Computed values

Crystal & Space group & Case & Method & Remark & Result & expt. \\
\hline
TlAsS$_2$ & P2$_1$/c & on the r2SCAN+rVV10 structure & r2SCAN+rVV10 with independent particles and HSE06's gap, where absorption reaches 1 per μm & by direct transitions alone, 0.21 eV above the indirect gap & calculated optical gap 2.39 eV & band gap 1.8 eV (lorandite) \\
triphylite (lithium iron phosphate) & - & - & vdW-DF2 & - & lattice constant a 10.574 Å; lattice constant b 6.097 Å; lattice constant c 4.779 Å & a = 10.324, b = 6.006, c = 4.69 Å (293 K, diffraction, on the paper's own axes) \\
LiBaF3 & Pm-3m & - & B3LYP & - & formation energy -3.79 eV/atom & - \\
calomel (mercurous chloride) & - & - & revTPSS & - & formation energy -0.53 eV/atom & formation enthalpy -0.6877 eV/atom (calomel, 298.15 K) \\
Ir$_2$S$_3$ (iridium(III) sulfide) & Pbcn & - & LAK & - & formation energy -0.49 eV/atom & formation enthalpy -56 kcal/mol (298 K) \\
Cs$_4$Ge(P$_2$Se$_6$)$_2$ & Pca2$_1$ & - & r2SCAN-L & - & volume 33.5 Å³/atom & volume 32.01 Å³/atom (293 K, diffraction) \\
CaCl2-type calcium bromide & - & - & BEEF-vdW & - & formation energy -2.12 eV/atom & formation enthalpy -683 kJ/mol (CaCl2 type) \\
CsCl-type LuPd & Pm-3m & - & MS2 & - & volume 19.7 Å³/atom & volume 19.91 Å³/atom (diffraction) \\